| compound | symmetry | system | functional | remark | result | experiment |
|---|---|---|---|---|---|---|
| Pb$_{3}$Hg$_{3}$SeTe$_{4}$S | Cm, monoclinic | - | DFT-LDA | doubtful: it includes the strain energy of another functional's geometry | E$_{f}$ -0.2 eV per atom | - |
| Au$_{2}$InSn | R3m, rhombohedral | - | PET-OMat-S (machine-learned potential) | - | volume 24 A^3/atom | - |
| rubidium iodate (RbIO$_{3}$) | Pmn2$_{1}$, orthorhombic | (100) slab, 12.6 Å thick film | HSE06 hybrid DFT | - | electron affinity χ 2.1 eV | - |
| YB$_{2}$C | Pbam, orthorhombic | - | DFT-LDA | doubtful: it includes the strain energy of another functional's geometry | E$_{f}$ -0.6 eV per atom | - |
| KNi$_{2}$Sb$_{2}$P$_{2}$ | Immm, orthorhombic | substitutional Al impurity at the Ni site, x_Al = 25% | r2SCAN meta-GGA | - | lattice parameter a 6.300 Å; cell length b 7.153 Å; unit-cell edge length c 7.223 Å; ⟨d$_{NN}$⟩ (dopant site, 2-fold coordination) 2.346 Å; per-atom volume change ΔV/V$_{0}$ 4.174 % | - |
| BaPtAl$_{2}$ | Cmcm, orthorhombic | (001) slab, 14.6 Å thick film | rMS-RPBEl | - | electron work function 3.2 eV | - |
| Sc4RhPt2Pd | R-3m | Ni substituting for Pt, 1 in 8 | DFT (PBEsol) | - | mean density of states in a window of roughly ±0.4 eV centred on E$_{F}$ 0.626 states/eV per atom | - |
| GaAlGe | F-43m | (110) surface, 11.0 Å film | rSCAN | doubtful: it includes the strain energy of another functional's geometry | surface energy 0.6 J/m^2 | - |
| SrCdAsI | R-3m | sheet, 1 layer | r2SCAN+D3(BJ) | - | electron affinity χ 4.6 eV | - |
| YTaN2O | Ima2 | - | r2SCANh | - | computed band gap 2.0 eV | YTaN2O (alloy, Pnma): band gap 2.1 eV (diffuse reflectance) |
| YPt$_{2}$Ga | - | slab cut parallel to the (10-10) plane, ≈11-Å-thick layer, indices in the ordered crystal's lattice basis | rev-vdW-DF2 | - | electron work function 4.0 eV | - |
| GaAl$_{6}$As$_{7}$ | I-4m2, tetragonal | neutral As vacancy (site 4 of 4), 28-atom host supercell, chemical potentials taken from the elemental phases | SCAN+rVV10 | doubtful: it includes the strain energy of another functional's geometry | formation enthalpy 4.2 eV | - |
| Y$_{2}$IrNi | Amm2, orthorhombic | (010) slab, 3.9 Å thick film | DFT (PBEsol) | - | electron work function 2.9 eV | - |
| Sr$_{2}$Mg$_{4}$Sn$_{3}$Ge | C222, orthorhombic | substitutional Sb impurity at the Sn site (4-fold site), sublattice concentration 1/9 | MS-B86bl | - | mean density of states in a window of roughly ±0.4 eV centred on E$_{F}$ 0.223 states/eV per atom | - |
| Ta$_{2}$RuFe$_{3}$ | P6$_{3}$/mmc, hexagonal | (10-10) slab, 4.1 Å thick film | DFT (PBEsol) | - | electron work function 4.4 eV | - |
| Ga$_{4}$GeSb$_{2}$Te | I-42m, tetragonal | (100) slab, 12.1 Å thick film | HISS | doubtful: it includes the strain energy of another functional's geometry | surface energy 0.9 J/m^2 | - |
| Ta$_{3}$TiC$_{2}$Sn$_{2}$ | P3m1, trigonal | - | PET-OMat-S (machine-learned potential) | - | E$_{f}$ -0.5 eV per atom | - |
| Pd6Au5In | Immm | (001) surface, 12.5 Å film | r2SCAN+SOC | doubtful: it includes the strain energy of another functional's geometry | surface energy 1.4 J/m^2 | - |
| Ti$_{5}$CN$_{4}$ | I4/mmm, tetragonal | neutral C vacancy, 50-atom host supercell, chemical potentials taken from the elemental phases | SevenNet-0 (machine-learned potential) | - | formation enthalpy 0.9 eV | - |
| Mn$_{2}$Co$_{3}$Si | Cmmm, orthorhombic | (010) slab, 6.0 Å thick film | HSE06 hybrid DFT | - | computed band gap 0.0 eV | - |
| TaNbV2O6 | R3 | - | r2SCAN meta-GGA | - | mean density of states in a window of roughly ±0.4 eV centred on E$_{F}$ 0.279 states/eV per atom; spin polarization near the Fermi level -48.56 %; maximum atom-resolved spin moment 2.040 μ_B | - |
| Sn$_{5}$Si$_{7}$ | Pmm2, orthorhombic | neutral Si vacancy (site 3 of 7), 24-atom simulation cell, Sn-rich chemical potentials | HSE06 hybrid DFT | doubtful: it includes the strain energy of another functional's geometry | formation enthalpy 3.0 eV | - |
| Cs4RhO4 | I4/m | F substituting for O, 1 in 16 | r2SCAN+rVV10 | not the ground state | cell spin magnetic moment 9 μ_B; maximum atom-resolved spin moment 1.464 μ_B | - |
| MgLaCu | P-62m | (10-10) surface, 19.8 Å film | r2SCAN+SOC | - | electron work function 2.8 eV | - |